DFT results

r2SCAN run on ordered Sr4Ga0.5Al5.5O12Se (space group P-4) finished: ρ_calc = 3.28 g/cm^3, formation energy ΔEcp relative to the most competing phases = 6 meV atom⁻¹, cohesive energy per atom = 5.99 eV/atom
the study of adsorption in BEEF-vdW (on RPBE's structures) run on AlB2-type TiB2 (space group P6/mmm), (10-11) surface finished: BEEF-vdW ensemble standard deviation of the CO adsorption energy = 0.17 eV
HSE06 run on AuAsI (space group P-1) finished: calculated energy band gap = 1.1 eV
r2SCAN run on Sn4Ni3 (001) (space group C2/m) finished: adsorption energy of the undissociated H2O molecule with the r²SCAN meta-GGA = -0.36 eV
r2SCAN run on Fe4MnSi3 (space group Amm2) finished: largest site-resolved magnetic moment = 3.23 μB, magnetization = 1.36 T, abs((N_↑ − N_↓)/(N_↑ + N_↓)) at EF = 37 %, energy change from FM to the most stable non-FM ordering = 8 meV per magnetic atom [experimental value: Fe4MnSi3 (alloy, P63/mcm): saturation moment per atom = 0.9523 μB (20 K, vibrating-sample magnetometry)]
r2SCAN run on Al5Ni2Hf (114) (space group I4/mmm), no spin finished: workfunction = 4.5 eV
r2SCAN run on PtY2S (space group Cmcm) finished: total magnetic moment per atom = 0.0 μB per atom
r2SCAN run on BiCuSbAs (space group P4/mmm) finished: E_form = 0.2 eV/atom
r2SCAN run on ScTa2C3 (space group C2/m), (131) surface finished: E_surf = 1.6 J/m²
r2SCAN, with faces that a learned potential relaxed and DFT didn't run on Fe6Ga (space group C2/m) finished: nanoparticle formation energy ΔEf at a size of 5 nm, using slab models relaxed only with a machine-learned interatomic potential = 0.160 eV/atom
r2SCAN+rVV10 run on CdBeTe2 (space group Pna21) finished: E_form = -0.5 eV/atom
HSE06 run on AuCsSiSe3 (space group C2/m) finished: calculated energy band gap = 2.3 eV
r2SCAN+rVV10 run on InScSe3 (space group R3m) finished: total magnetic moment per atom = 0.0 μB per atom
r2SCAN run on AgCsTe2 (space group C2/m), neutral Ag vacancy (VAg), Ag-rich finished: energy of formation = 0.5 eV
r2SCAN run on MoTi2Si6 (space group C222) finished: rigidity modulus = 147 GPa, Young's modulus E = 343 GPa
r2SCAN+rVV10 run on ordered BiTe0.5Se2.5 (131) (space group Cmcm) finished: E_surf = 0.3 J/m²